HISS run on rhombohedral CuNiSn₄ in R3̄m, no. 166 finished: V/N = 20.8 Å³ per atom
HSE06 hybrid DFT run on orthorhombic TaV₂MoP₄ in Pmm2, no. 25 finished: V/N = 13.9 Å³ per atom
r2SCAN meta-GGA run on trigonal AgCu₄Al₃ in P3m1, no. 156 finished: electrical resistivity at 300 K = 11.5 μΩ-cm
DFT-LDA run on trigonal Sn₂As₂Te₅ in P3̄m1, no. 164, (0001)-plane biaxial strain: +2% finished: V/N = 29.0 Å³ per atom
HSE06 hybrid DFT run on orthorhombic Ga₄AlP₂N₂Sb in Imm2, no. 44 (remark: doubtful: the cell and its end members may not have kept one structure) finished: energy of mixing ΔE_mix (reference states: Ga₄AlP₄Sb and Ga₄AlN₄Sb, both in space group Imm2) = 79.69 meV/atom
DFT-LDA run on L12 Ni3Fe in Pm-3m, +2.4% biaxial strain in the (001) plane finished: min. optical phonon freq. at Γ (imag. as negative) = 178.7 cm⁻¹
DFT (PBEsol) run on monoclinic MnCo₃Ni in Cm, no. 8 (remark: doubtful) finished: mean bond length at the Ni site for 12-fold coordination = 2.449 angstrom, mean bond length at the Co site for 12-fold coordination = 2.445 angstrom
HSE06 hybrid DFT run on hexagonal Ge₃C in P6₃mc, no. 186 (remark: without LO-TO splitting) finished: top zone-centre optical mode = 643 cm⁻¹
r2SCAN meta-GGA run on wurtz-stannite Cu₂CdSiSe₄ finished: V/N = 22.4 Å³ per atom
DFT (PBEsol) run on cubic YPt₂In in Fm3̄m, no. 225 finished: V/N = 18.9 Å³ per atom
HSE06 hybrid DFT run on tetragonal TaWRu₄Pt₂ in I4/mmm, no. 139 finished: min. optical phonon freq. at Γ (imag. as negative) = -25.28 cm⁻¹
HSE06 hybrid DFT run on Al3B2P3N2 in R3m (remark: doubtful: it includes the strain energy of another functional's geometry) finished: ΔEf = -0.21 eV per atom
EAM (force field) run on tetragonal WMo₂Al in P4₂/mmc, no. 131 finished: elastic tensor component C44 = 92.63 GPa, ν_VRH = 0.305, aggregate compressional wave velocity VP = 6.192 km s⁻¹, polycrystalline transverse sound velocity = 3.279 km s⁻¹, Debye temperature (elastic) = 428.2 K
r2SCAN meta-GGA run on Mn6GaSn2Si3 in Cmmm, at 16 GPa finished: N(E) within ~0.4 eV of EF = 0.727 states/eV per atom, spin polarisation near the Fermi level = -59.27 %, highest spin moment of any atom = 1.869 μ_B
DFT-LDA run on tetragonal indium orthoarsenate in I4₁/a, no. 88 finished: min. optical phonon freq. at Γ (imag. as negative) = 126.5 cm⁻¹, direction-averaged optical dielectric constant = 4.632, long-wavelength refractive index n∞ averaged over polarisation directions = 2.152
DFT (PBEsol) run on rhombohedral Ag₅Sn in R32, no. 155, (101̄0)-plane biaxial strain: +2.4% (remark: without LO-TO splitting) finished: top zone-centre optical mode = 149 cm⁻¹
DFT (PBEsol) run on rhombohedral Ba₂Ag in R3̄m, no. 166 (remark: without LO-TO splitting) finished: top zone-centre optical mode = 94 cm⁻¹
MACE-MPA-0 (machine-learned potential) run on cubic PdNiIn₂ in Fm3̄m, no. 225 finished: bulk elastic modulus = 116 GPa
r2SCAN meta-GGA run on monoclinic LaLuTa₂O₈ in C2, no. 5 (remark: without LO-TO splitting) finished: top zone-centre optical mode = 815 cm⁻¹
SG4 run on orthorhombic niobium disilicide in Cmcm, no. 63 finished: V/N = 14.7 Å³ per atom [expt.: NbSi2 (P6222): volume 14.60 Å³/atom (diffraction)]
r2SCAN+SOC run on orthorhombic IrAgCu₂ in Pmm2, no. 25 finished: N(E) within ~0.2 eV of EF = 0.685 states/eV per atom, Fermi-surface average of vF = 3.298 10⁵ m/s
SOGGA11 run on trigonal Cd₃HgSTe₃ in P3m1, no. 156, -1.5% [112̄0] uniaxial strain, lateral dimensions fixed finished: calculated smallest valence-to-conduction band gap at the same k-point = 0.675 eV
WC run on rhombohedral BaY₂Si₆ in R3̄m, no. 166 (remark: doubtful) finished: N(E) within ~0.2 eV of EF = 0.518 states/eV per atom
DFT (PBEsol) run on rhombohedral TiV₂C₂ in R3̄m, no. 166 finished: ΔEf = -0.70 eV per atom
HISS run on tetragonal Ti₄Ni₄In₂BiSb in I4̄, no. 82 finished: hole effective mass (harmonic mean over directions) = 0.713 m0, GH = 72.15 GPa, aggregate Young's modulus Y (VRH) = 185.1 GPa, frequency of the highest optical mode at Γ in the computed cell = 272.7 cm⁻¹, energy of mixing ΔE_mix (reference states: Ti₂Ni₂InSb and Ti₂Ni₂InBi, both in space group I4̄2d) = 0.803 meV/atom, ν_VRH = 0.282
r2SCAN meta-GGA run on FeB-type hafnium monosilicide (remark: without LO-TO splitting) finished: top zone-centre optical mode = 409 cm⁻¹
PET-MAD-S 1.6 (machine-learned potential) run on rhombohedral GeSn₅C₂ in R3m, no. 160 finished: elastic tensor component C11 = 88.63 GPa, elastic tensor component C12 = 45.01 GPa, elastic tensor component C13 = 44.68 GPa, elastic tensor component C33 = 108.5 GPa, elastic tensor component C44 = -9.28 GPa
HSE06 hybrid DFT run on rhombohedral Al₇P₃As₄ in R3m, no. 160 finished: calculated band gap Eg = 1.94 eV
HSE06 hybrid DFT run on PtPd2 in Cmcm finished: V/N = 14.9 Å³ per atom
DFT (PBEsol) run on rhombohedral Zr₂VMn in R3̄m, no. 166, cell parameters taken from Zr₂VW finished: net spin moment = 0.00 μB per atom
DFT (PBEsol) run on hexagonal BaPtZn in P6₃/mmc, no. 194 finished: bulk elastic modulus = 60 GPa
GW (G₀W₀@PBEsol) run on cubic Ba₂SrWO₆ in Fm3̄m, no. 225, cell parameters taken from Ba₂CaWO₆ finished: calculated band gap Eg = 4.51 eV